| Formula | Symmetry | System | experiment | Method | Remark | Result |
|---|---|---|---|---|---|---|
| Ca2GaPd2Sn3 | Cm | - | - | r²SCAN | - | formation energy -0.69 eV/atom |
| FeNiAs | P-62m | spins up-up-down | - | PBEsol | - | magnetic moment 0.14 μB per atom |
| Ca4ClPSe2 | I4/mmm | - | - | r²SCAN | doubtful | hole conductivity effective mass (directional harmonic mean) 0.692 m_e |
| Al5NbRhRu5 | I-4m2 | - | - | HSEsol+SOC | - | density of states N(E) averaged over approximately E_F ± 0.4 eV 0.318 states/eV per atom |
| Rh3V | Pm-3m | +0.8% biaxial strain in the (001) plane | - | MS-PBEl | doubtful: the average over energy may be far from the value at the Fermi level itself, and can even change the other way | density of states N(E) averaged over approximately E_F ± 0.2 eV 0.516 states/eV per atom |
| Al4Mn | I4/m | - | - | HSE06 | - | magnetic moment 0.74 μB per atom |
| HgK2Se4Si | I-42m | - | - | r²SCAN | - | computed E_g^dir 2.286 eV |
| Cu6Fe2SnS8 | P-4m2 | - | volume 18.22 Å³/atom (diffraction) | r²SCAN | not the ground state | average volume per atom 18.0 Å³ per atom |
| Mo7Ti | Cmmm | -3% biaxial strain in the (100) plane | - | EAM (force field) | - | energy relative to the unstrained structure 38.20 meV per atom; mean in-plane stress σ_∥ (positive = tensile) -12.91 GPa |
| Mg2Sn5ZnO8 | P4mm | - | - | rev-vdW-DF2 | - | computed electronic band gap 0.92 eV |
| Hg2Mg2S7Zn3 | Cm | - | - | r²SCAN | - | hole conductivity effective mass (directional harmonic mean) 0.492 m_e |
| Al5AsGaN5 | P1 | +2.4% biaxial strain in the (001) plane, other dimensions held | - | DD-PBE0 | - | computed electronic band gap 1.86 eV |
| Ag3Ru4 | R-3m | +2% biaxial strain in the (0001) plane | - | PBEsol | - | average volume per atom 15.2 Å³ per atom |
| Cl3FK2V | Immm | spins ferromagnetic | - | HSE12s | - | highest spin magnetic moment among all atomic sites 2.697 μB |
| CoTa2W2 | I4/mmm | - | - | PBEsol | not the ground state | second-order elastic constant C13 174.5 GPa; second-order elastic constant C33 334.9 GPa; second-order elastic constant C44 86.67 GPa; highest spin magnetic moment among all atomic sites 0.586 μB; Poisson's ratio ν_H in the Hill approximation 0.343; longitudinal sound velocity v_l (polycrystalline) 4.622 km s⁻¹ |
| S5Sn4Te3 | P3m1 | - | - | HSE06+D3(BJ) | - | computed electronic band gap 0.00 eV |
| Cd2PbRb2Se4 | C2/m | at 6 GPa | - | TASK | - | onset energy of strong light absorption (abs. coeff. 10/μm) 3.703 eV; spectral reflectance at 589 nm 18.18 %; RI at 589 nm 2.486; Im(ñ) at 589 nm 0.000; RI at 193 nm 1.817; Im(ñ) at 193 nm 1.615 |
| Cr3NiSi4 | R3 | - | - | SevenNet-0 (machine-learned potential) | - | average volume per atom 12.0 Å³ per atom |
| Co6Ge4Ir | P3m1 | - | - | HSE06 | - | magnetic moment 0.85 μB per atom |
| Ga5In2P5Sb2 | R3m | - | - | r²SCAN | - | unit-cell parameter a 4.086 angstrom; unit-cell parameter c 70.18 angstrom; mass density 4.795 g/cm³; mean nearest-neighbour distance 2.435 angstrom; distance from indium to the closest atom in its first coordination shell 2.526 angstrom; distance from indium to the furthest atom in its first coordination sphere 2.823 angstrom |
| O6SY2 | I-42m | - | - | HSE06 | - | electron effective mass 1.17 m_e |
| Cl5N2P | P1 | - | - | SCAN+rVV10 | doubtful | electron effective mass 3.06 m_e |
| Lu6Se5 | C2/m | -0.8% biaxial strain in the (001) plane | - | PET-OMat-S (machine-learned potential) | - | average volume per atom 23.4 Å³ per atom |
| BiP3Pu4 | Pm-3m | - | - | PBEsol | - | K_0 81 GPa |
| BaO8TiV2 | P-3m1 | - | - | TASK | doubtful | hole conductivity effective mass (directional harmonic mean) 2.237 m_e |
| Ge2Te5 | C2/m | +5.4% shear strain between [100] and [010] | - | HSE06 | - | mean nearest-neighbour distance 2.731 angstrom; distance from tellurium to the closest atom in its first coordination shell 2.639 angstrom; distance from tellurium to the furthest atom in its first coordination sphere 3.305 angstrom |
| Al5As4P | Imm2 | on the lattice of Ga5PAs4 | - | LDA | - | computed E_g^dir 1.306 eV |
| beta-InSe | - | -2% biaxial strain in the (0001) plane | unstrained InSe (P63/mmc): highest zone-centre phonon 227 cm⁻¹ (micro-Raman at room temperature) | SevenNet-l3i5+D3(BJ) (machine-learned potential) | without LO-TO splitting | highest phonon wavenumber at q = 0 (without LO–TO splitting) 217 1/cm |
| AsGa3Te3 | R3m | - | - | optB88-vdW | - | computed electronic band gap 0.00 eV |
| Co4Ge4Pt3 | P3m1 | - | - | PBEsol | - | density of states N(E) averaged over approximately E_F ± 0.4 eV 0.783 states/eV per atom; spin polarisation near the Fermi level -18.40 %; highest spin magnetic moment among all atomic sites 0.747 μB |
| CoGeLa | P4/nmm | - | volume 20.60 Å³/atom (diffraction) | PBEsol | - | average volume per atom 19.8 Å³ per atom |
| CN2Na2 | C2/m | +1% biaxial strain in the (001) plane | - | r²SCAN | - | electron effective mass 0.71 m_e |